First-principles data

Calculations on LiVO2F2 (P21/c, monoclinic) with r²SCAN yield an average volume per atom of 10.3 Å³ per atom.
Calculations on Pt2MnAl (I4/mmm) with PBE yield a theoretical energy band gap of 0.00 eV.
With rev-vdW-DF2, we obtain for Hg4TeI2 (Fmm2) a mass density of 8.13 g/cc.
Calculations on Tl2BaGeTe4 (I-42m, tetragonal) with r2SCAN+rVV10 yield a K0 of 25 GPa.
With r²SCAN, we obtain for LaOs2Si2 (I4/mmm, tetragonal) (no spin) a formation enthalpy of -0.76 eV atom⁻¹.
With r2SCAN+rVV10, we obtain for LiMnP (P4/nmm, tetragonal) a shear elastic modulus of 43.1 GPa and a tensile modulus of 103 GPa.
With r²SCAN, we obtain for Sm2MnCrO6 (P21/c, monoclinic) an average volume per atom of 11.4 Å³ per atom.
With PBE, we obtain for CsTl4Br5 (R-3m, rhombohedral) a magnetic moment of 0.00 μ_B/atom.
Calculations on Cs3MnO2(SeO3) (P-1, triclinic) with r2SCAN+U yield a magnetic moment of 0.00 μ_B/atom.
Calculations on Bi2InO2F5 (Cm) with r2SCAN+rVV10 yield a theoretical energy band gap of 3.00 eV.
Calculations on Cs2HgSn (Cmme, orthorhombic) with r²SCAN yield a mass density of 5.03 g/cc, an energy above the lowest-energy combination of other phases of 55 meV atom⁻¹ and an energy of cohesion of 1.57 eV atom⁻¹.
With PBE+U linear response, Monte Carlo, we obtain for cubic perovskite RbCoF3 (transition: Néel) a Néel temperature from linear-response theory of 113 K. Measurements on it find a Néel temperature of 98 K.
Calculations on Cs2CdPdCl6 (Fm-3m) with r2SCAN+rVV10 yield a magnetic moment of 0.00 μ_B/atom.
Calculations on RbMnP (P4/nmm) with HSE06 yield a magnetic moment of 0.00 μ_B/atom.
Calculations on Ba5Si3 (I4/mcm) with PBE yield an average volume per atom of 37.3 Å³ per atom. In experiments on Ba5Si3 (P4/ncc), the volume is 36.77 Å³/atom (diffraction).
Calculations on Lu7Ru2Te2 (Imm2, orthorhombic) with r²SCAN yield a K0 of 73 GPa.
With HSE06, we obtain for Li3ScO3 (Pm-3m, cubic) a theoretical minimum vertical gap between the valence and conduction bands of 3.51 eV.
With r2SCAN+rVV10, we obtain for BaSeF6 (R-3m) a mass density of 4.70 g/cc, an energy above the lowest-energy combination of other phases of 40 meV atom⁻¹ and an energy of cohesion of 4.00 eV atom⁻¹.
With r²SCAN, we obtain for Li2AuGe (F-43m, cubic) a magnetic moment of 0.00 μ_B/atom.
With HSE06, we obtain for V3Al (Fm-3m, cubic) an Eg (HSE06) of 0.89 eV. Measurements on V3Al (A15, Pm-3n) find a band gap of 0 eV (a metal, no gap).
With r2SCAN+rVV10, we obtain for MnRh2Se4 (Fd-3m, cubic) a maximum on-site magnetic moment of 4.09 μB, a saturation magnetization of 0.00 T and a lowest energy among non-FM spin configurations, referenced to FM of -83 meV per magnetic atom.
Calculations on Ag3AuBr6 (P2/m, monoclinic) with HSEsol yield a magnetic moment of 0.00 μ_B/atom.
With r²SCAN, we obtain for zircon-type LuVO4 (I41/amd) an average volume per atom of 12.8 Å³ per atom. When LuVO4 (I41/amd) is measured, the volume is 12.80 Å³/atom (298 K, diffraction).
Calculations on BaBiAlS4 (P21/c) (compare: mixture) with PBEsol against the same mixture yield a formation energy with respect to competing phases (PBEsol) of 43 meV atom⁻¹.
Calculations on Ba3SrNb2O9 (P321, trigonal) with r²SCAN yield a shear elastic modulus of 30 GPa and a tensile modulus of 81 GPa.
Calculations on Ca2SeS (R-3m) with r2SCAN+rVV10 yield an average volume per atom of 24.3 Å³ per atom.
Calculations on NaHF2 (I4/mcm, tetragonal) with HSE06 yield an average volume per atom of 9.9 Å³ per atom. As measured, NaHF2 (R-3m) has a volume of 11.98 Å³/atom (diffraction).
With r2SCAN+rVV10, we obtain for LiRhRuI6 (P312) (no spin) a mass density of 6.03 g/cc and an energy of cohesion of 2.96 eV atom⁻¹.
Calculations on Sr2NbN3 (C2/c, monoclinic) with r²SCAN yield a formation enthalpy of -1.29 eV atom⁻¹.
With PBE, we obtain for Ta2Ni2BP (P21/m, monoclinic) an average volume per atom of 12.1 Å³ per atom.
Calculations on CaAl2S4 (I-4, tetragonal) with r²SCAN yield an ion-clamped dielectric constant (r²SCAN) of 4.33.
With r²SCAN, we obtain for ReCoBe4 (F-43m) a magnetic moment of 0.37 μ_B/atom.